Computed values

Task: estimate the r2SCAN+rVV10 result for a neutral vacancy on the sulfur sublattice (V_S) in trigonal Ca15Mg6Sb4As2S12 (space group P3).
Answer: vacancy-induced change in total magnetic moment 1 Bohr magnetons

Q: What does HSE06+D3 give for orthorhombic Ba3Ag(PF6)8 (space group Amm2)?
A: The cell volume per atom is 14.3 Å3/atom.

Task: estimate the DFT (r2SCAN) result for monoclinic Y2MgNiO6 (yttrium magnesium nickel oxide) (space group P21/c).
Answer: net magnetization 0.00 μ_B/atom

Q: What does r2SCAN+rVV10 give for the (010) surface of Hg2ScIn3Sn2S12 (space group C2/m)?
A: The surface formation energy is 0.75 J m-2.

Q: What does the study of adsorption in HSE06 (starting from r2SCAN's structures) give for orthorhombic BaAg2SiO4(010) (space group I222) (slab: large)?
A: The energy of adsorption of CO from the Heyd–Scuseria–Ernzerhof (HSE06) functional is -0.55 eV.

Q: What does DFT (r2SCAN) give for cubic Pt3Al7 intermetallic (space group Im-3m)?
A: The cell volume per atom is 16.6 Å3/atom.

Q: What does DFT (r2SCAN) give for a dilute O impurity in hexagonal Ti2GeN (space group P63/mmc)?
A: The heat of solution of oxygen on the nitrogen sublattice is -3.48 eV, the heat of solution of oxygen on the nitrogen sublattice at the solubility limit is 0.87 eV and the O_N defect relaxation volume ΔV_rel is 0.2 Å3.

Q: What does r2SCAN+rVV10 give for rhombohedral KNO3 (space group R-3c)?
A: The cell volume per atom is 16.4 Å3/atom.
Experimentally, KNO3 (R3m) has a volume of 15.04 Å³/atom (123 K, diffraction).

Q: What does DFT (r2SCAN) give for tetragonal TiMnFe2Ni4Sb4(101) (space group P-42m)?
A: The adsorption energy of intact NH3 (r²SCAN) is -1.37 eV.

Q: What does DFT (r2SCAN) give for monoclinic Li3MgScZrN4 (space group Cm)?
A: The enthalpy of formation is -1.28 eV per atom.

Q: What does a fit to the RPA's screening (on r2SCAN's bands) give for tetragonal Ti2RuIr2Ge2 (titanium ruthenium iridium germanide) (space group I-42d)?
A: The range-separation parameter of the model dielectric function is 1.48 Å⁻¹.

Q: What does DFT (r2SCAN) give for CuF3 (space group Fd-3m)?
A: The site magnetic moment (max.) is 1.16 Bohr magnetons, the saturation magnetisation μ_0M_s is 0.00 T and the FM stabilisation energy against the most favourable competing order is -111 meV per magnetic atom.